Calculated properties

Experimentally, SrNbO3 (Pnma) has a volume of 13.07 Å³/atom (diffraction). We ran BLYP on cubic perovskite SrNbO3 (Pm-3m) and found that its mean atomic volume is 14 Å³ per atom.